Calculated properties

Formula; Space group; Method; Result; measured
cubic ordered Mg0.5Zn0.5Al2O4; F-43m; PBE; "crystallographic density D_x 3.963 g/cm3; average nearest-neighbor distance 1.939 Å; unit cell dimension a 8.172 Å; avg. distance from Zn to its 4 NNs 1.973 Å; avg. distance from Mg to its 4 NNs 1.962 Å"; -
monoclinic C4PdPtRb4; C2/m; PBEsol; "crystallographic density D_x 4.457 g/cm3; average nearest-neighbor distance 2.153 Å; unit cell dimension a 13.94 Å; lattice parameter b 5.341 Å; c 9.249 Å; β (conventional cell) 131.6 deg"; -
Co2MnWP2; Pmn21; PBE; "crystallographic density D_x 9.809 g/cm3; average nearest-neighbor distance 2.292 Å; unit cell dimension a 3.562 Å; lattice parameter b 5.897 Å; c 6.747 Å; avg. distance from W to its 15 NNs 2.746 Å"; -
orthorhombic GeNiRu3Si; Pmn2_1; PBEsol; "crystallographic density D_x 10.07 g/cm3; average nearest-neighbor distance 2.411 Å; unit cell dimension a 4.036 Å; lattice parameter b 5.135 Å; c 7.364 Å; avg. distance from Ni to its 13 NNs 2.678 Å"; -
La3Sc2GaTe9; P31m; PBE+D3(BJ); "crystallographic density D_x 5.173 g/cm3; average nearest-neighbor distance 2.847 Å; unit cell dimension a 7.847 Å; c 10.38 Å; avg. distance from Sc to its 4 NNs 2.814 Å; avg. distance from Ga to its 4 NNs 2.674 Å"; -
Y6Cd2AlGaS14; P3; PBEsol; "crystallographic density D_x 4.412 g/cm3; average nearest-neighbor distance 2.491 Å; unit cell dimension a 9.579 Å; c 6.175 Å; avg. distance from Al to its 4 NNs 2.254 Å; avg. distance from Ga to its 4 NNs 2.272 Å"; -
α-cesium lead iodide; -; r²SCAN; "crystallographic density D_x 4.676 g/cm3; average nearest-neighbor distance 3.438 Å; unit cell dimension a 6.349 Å; avg. distance from I to its 2 NNs 3.175 Å"; a = 6.289 Å (cubic perovskite)
stibioclaudetite (AsO3Sb); -; PBE+D3(BJ); "crystallographic density D_x 5.109 g/cm3; average nearest-neighbor distance 1.867 Å; unit cell dimension a 4.511 Å; c 6.760 Å; β (conventional cell) 126.4 deg; avg. distance from As to its 3 NNs 1.829 Å"; a = 4.58, b = 13.16 Å (X-ray diffraction, on the paper's own axes)
monoclinic In3SbSe10Sn4; Pm; PBEsol; "crystallographic density D_x 6.042 g/cm3; average nearest-neighbor distance 2.757 Å; unit cell dimension a 9.035 Å; lattice parameter b 5.798 Å; c 9.081 Å; β (conventional cell) 90.45 deg"; -
MnP-type PtGe; Pnma; PBEsol; "crystallographic density D_x 13.75 g/cm3; average nearest-neighbor distance 2.485 Å; unit cell dimension a 5.739 Å; lattice parameter b 3.714 Å; c 6.068 Å; avg. distance from Ge to its 8 NNs 2.691 Å"; a = 5.75, b = 3.72, c = 6.11 Å (powder, X-ray diffraction, on the paper's own axes)
monoclinic scandium tantalate; C2/m; r²SCAN; "crystallographic density D_x 5.829 g/cm3; average nearest-neighbor distance 1.939 Å; unit cell dimension a 12.92 Å; lattice parameter b 3.908 Å; c 6.848 Å; β (conventional cell) 107.2 deg"; -
monoclinic ordered Mg0.5Zn0.5SiP2; P2_1; PBE; "crystallographic density D_x 2.754 g/cm3; average nearest-neighbor distance 2.306 Å; unit cell dimension a 6.581 Å; lattice parameter b 6.311 Å; c 7.831 Å; β (conventional cell) 90.09 deg"; -